Computed values

| formula | symmetry | theory | average volume per atom [Å³/atom] | lab value |
|---|---|---|---|---|
| RaYAgSe3 | Cmcm | r²SCAN+rVV10 | 27.6 | - |
| Sc3RhAl3Ge2 | P-62m | DFT (r2SCAN) | 17.3 | - |
| Ba6TlSb2I3 | C2/m | r²SCAN+rVV10 | 45.2 | - |
| K2Hg(BrO3)2(NO3)2 | Pnnm | DFT (r2SCAN) | 15.1 | volume = 15.30 Å³/atom (diffraction) |